Q: What does DFT (PBEsol) give for CuVOSe (space group Pmm2)?
A: The net magnetic moment μ is 0.42 μ_B/atom.

Q: What does MACE-MPA-0 (machine-learned potential) give for Pb2SSe (space group R-3m) (+1.5% uniaxial strain along [0001])?
A: The mean atomic volume is 28.8 Å³ per atom.

Q: What does DFT (PBEsol) give for β-MnO2?
A: The mean atomic volume is 9.0 Å³ per atom.
When it is measured, the volume is 9.21 Å³/atom (diffraction).

Q: What does DFT (PBEsol) give for hexagonal Gd2O3 (space group P-3m1)?
A: The unit-cell edge length a is 3.705 angstrom, the lattice parameter c is 5.834 angstrom, the density is 8.677 g/cm³, the average nearest-neighbor distance is 2.299 angstrom, the shortest bond length from O to its first coordination sphere is 2.229 angstrom and the first-shell O bond distance (max.) is 2.580 angstrom.
When Gd2O3 (body-centred cubic, Ia-3) is measured, the density is 7.407 g/cm³ (288 K).

Q: What does DFT (LDA) give for WSTe (space group Cm) (-0.8% uniaxial strain along [100]) (remark: doubtful)?
A: The CBM effective mass is 0.54 mₑ.

Task: estimate the DFT (PBE) result for InGaAs2 (space group Amm2).
Answer: B0 53 GPa

Q: What does DFT (PBE) give for SiGe5N8 (space group Pm) (+0.75% shear strain between [010] and [001])?
A: The CBM effective mass is 0.27 mₑ.

Task: estimate the DFT (PBE) result for CdSiN2 (space group P3m1) (remark: doubtful).
Answer: VRH shear modulus G 61.25 GPa, VRH Young's modulus 159.5 GPa, elastic modulus C11 200.3 GPa, elastic modulus C12 87.14 GPa, elastic modulus C13 77.31 GPa and elastic modulus C33 352.9 GPa

Q: What does PET-OMAD-S (machine-learned potential) give for Zr4HfO10 (space group R-3m) (+1% biaxial strain in the (0001) plane)?
A: The strain-induced change in total energy is 2.043 meV/atom and the half-trace of the in-plane stress tensor (compression negative) is 3.011 GPa.

Task: estimate the PBE+D3(BJ) result for LiNbO2 (space group P3m1) (at 2 GPa).
Answer: average DOS within approximately ±0.4 eV of the Fermi level 0.266 states/eV per atom

Task: estimate the DFT (PBE) result for NbTaSi2 (space group P4/mmm).
Answer: elastic modulus C13 47.23 GPa, elastic modulus C33 374.9 GPa, elastic modulus C44 30.43 GPa, VRH Poisson's ratio 0.320, longitudinal wave velocity of the polycrystalline aggregate 5.504 km s⁻¹ and polycrystalline transverse sound velocity 2.834 km s⁻¹

Task: estimate the DFT (PBEsol) result for Pt4Ni4GeSi7 (space group Pm).
Answer: average DOS within approximately ±0.4 eV of the Fermi level 0.310 states/eV per atom

Q: What does PBE+D3(BJ) give for NbW2MoS8 (space group Pmm2) (+2% biaxial strain in the (010) plane)?
A: The mean atomic volume is 18.2 Å³ per atom.

Q: What does DFT (PBEsol) give for an isolated sheet of MoSSe (+4.8% biaxial strain in its plane)?
A: The average nearest-neighbor distance is 2.465 angstrom, the distance between the outermost atomic planes is 3.329 angstrom, the shortest bond length from Mo to its first coordination sphere is 2.422 angstrom and the first-shell Mo bond distance (max.) is 2.554 angstrom.

Q: What does DFT (r2SCAN) give for Fe2Ni (space group I4/mmm) (started as Fmmm)?
A: The average DOS within approximately ±0.2 eV of the Fermi level is 0.689 states/eV per atom, the mean carrier speed at the Fermi energy is 4.207 10⁵ m/s, the DOS spin polarization near EF is -58.55 %, the largest on-site spin moment is 2.848 μ_B and the ΔE (vs. I4/mmm phase) is 0.00 meV/atom.

Q: What does DFT (PBE) give for WCrO6 (space group Fm-3m) (remark: doubtful)?
A: The density is 5.325 g/cm³, the average nearest-neighbor distance is 1.827 angstrom, the unit-cell edge length a is 7.453 angstrom and the average distance from the Cr site to its 6 nearest neighbors is 1.815 angstrom.

Q: What does DFT (r2SCAN) give for TiSe2 (space group Pa-3) (at 2 GPa)?
A: The average DOS within approximately ±0.4 eV of the Fermi level is 0.573 states/eV per atom.

Task: estimate the DFT (PBEsol) result for ScNbC2 (space group P4/mmm).
Answer: heat of formation -0.65 eV atom⁻¹

Q: What does vdW-DF2 give for rock-salt LaSb (space group Fm-3m) (-1% biaxial strain in the (001) plane)?
A: The lowest optical phonon frequency at Γ (imaginary shown as negative) is 101.7 cm-1.

Q: What does DFT (PBE) give for Mg5Co9P7 (space group P-6) (+2% uniaxial strain along [0001])?
A: The mean atomic volume is 12.8 Å³ per atom.

Q: What does DFT (PBEsol) give for Mg2SiO4 (space group I-42d)?
A: The calculated E_gap is 4.08 eV.
In the lab, Mg2SiO4 (forsterite, Pnma) shows a band gap of 8.7 eV (300 K, normal-incidence specular reflectance).

Q: What does DFT (r2SCAN) give for Mn2NiO3 (space group P-3m1)?
A: The net magnetic moment μ is 1.61 μ_B/atom.

Task: estimate the DFT (PBE) result for K2AuF4 (space group C2/m) (started as P2/c).
Answer: ΔE (vs. C2/m phase) -0.33 meV/atom

Task: estimate the SevenNet-0 (machine-learned potential) result for MgHfO3 (space group I4/mcm) (remark: without LO-TO splitting).
Answer: highest-frequency Γ mode without LO–TO splitting 902 cm-1